| crystal | space group | system | measured | theory | remark | result |
|---|---|---|---|---|---|---|
| half-Heusler ScNiSb | - | under biaxial strain of +1.5% in the (001) plane | - | PET-OMAD-S+D3(BJ) (machine-learned potential) | - | V/N 18.0 Å³ per atom |
| tetragonal CaC$_2$ | - | uniaxial strain ε = +1.5% along [110] | - | r²SCAN | - | ⟨ε$_⊥$⟩ -0.181 % |
| Y$_2$C electride | R$\bar{3}$m | - | - | LDA | - | average DOS within approximately ±0.2 eV of the Fermi level 0.930 states/eV per atom; avg. Fermi velocity v$_F$ 2.360 10⁵ m/s; intraband plasma frequency ω$_p$ (isotropic average) 2.789 eV; in-plane Drude plasma frequency 3.082 eV; ω$_p$ ∥ c 2.083 eV; bulk resistivity × MFP, directional mean 16.72 10⁻¹⁶ Ω m² |
| BN | P-6m2 | - | BN (F-43m): electron mobility = 825 cm²/(V s) (295 K, Hall mobility, Hall effect); BN (cubic, F-43m): hole mobility = 500 cm²/(V s) (300 K, p-type, acceptor concentration 5e18 cm-3), hole mobility = 500 cm²/(V s) (300 K); BN (zincblende, F-43m): electron mobility = 200 cm²/(V s) (n-type, highest achieved, donor density 6e16 cm-3) | PBEsol on HSE06 bands + SOC | - | orientation-averaged electron mobility at 300 K 35.75 cm²/(V s); μ$_e$ in the basal plane at 300 K 51.57 cm²/(V s); electron mobility parallel to c at 300 K 4.102 cm²/(V s); directionally averaged hole mobility at 300 K 90.87 cm²/(V s); hole mobility in the ab plane at 300 K 132.0 cm²/(V s); μ$_h$ along c at 300 K 8.625 cm²/(V s) |
| tetragonal NiCuAl | I4mm | - | - | GGA-PBEsol | without LO-TO splitting | highest optical phonon frequency at Γ 314 cm-1 |
| trigonal Al$_2$InN$_3$ | P$\bar{3}$m1 | - | - | PET-OMat-S (machine-learned potential) | - | ΔH$_f$ -0.63 eV atom⁻¹ |
| tetragonal InBN$_2$ | P$\bar{4}$m2 | - | - | WC | - | electron effective mass m* 0.16 m_e |
| cubic Mg$_3$NF$_3$ | Pm$\bar{3}$m | - | - | GW (G0W0 from PBE) | - | computed direct gap E$_g$,dir 6.434 eV |
| cubic CuZn | Fd$\bar{3}$m | - | - | r²SCAN | - | average DOS within approximately ±0.2 eV of the Fermi level 0.238 states/eV per atom; avg. Fermi velocity v$_F$ 13.54 10⁵ m/s |
| MgZn2Se3 | I-4m2 | on the lattice of MgZn2S3 | - | r²SCAN | - | computed band gap E$_g$ 2.95 eV |
| trigonal Li$_2$ZrN$_2$ | P$\bar{3}$m1 | under biaxial strain of +0.8% in the (0001) plane | - | GGA-PBEsol | - | C$_{13}$ 56.43 GPa; C$_{33}$ 204.7 GPa; C$_{44}$ 106.8 GPa; E$_{strained}$ − E$_{unstrained}$ 1.533 meV atom⁻¹; mean in-plane stress σ$_∥$ (positive = tensile) 3.114 GPa; Poisson's ratio ν$_H$ in the Hill approximation 0.164 |
| SiSn | P3m1 | - | - | GGA-PBE | - | computed band gap E$_g$ 0.33 eV |
| α-Zr | P6$_3$/mmc | under biaxial strain of -1% in the (0001) plane | unstrained Zr (P63/mmc): volume = 23.28 Å³/atom (diffraction) | CHGNet 0.3.0 (machine-learned potential) | - | V/N 23.2 Å³ per atom |
| monoclinic YTaS$_4$ | P2/c | - | - | PET-OMAD-S (machine-learned potential) | - | arithmetic mean of the Voigt and Reuss shear moduli 30.15 GPa; VRH-averaged elastic modulus E 80.07 GPa; Poisson's ratio ν$_H$ in the Hill approximation 0.328; v$_L$ (polycrystal) 4.742 km/s; speed of sound (shear waves, polycrystal) 2.400 km/s; Debye temperature from elastic wave velocities 290.1 K |
| cubic In$_3$BSb$_4$ | P$\bar{4}$3m | - | - | PET-OMAD-S (machine-learned potential) | without LO-TO splitting | highest optical phonon frequency at Γ 443 cm-1 |
| NiWMoAl | F-43m | - | - | GGA-PBEsol | - | ρ(300 K) 30.3 uOhm cm |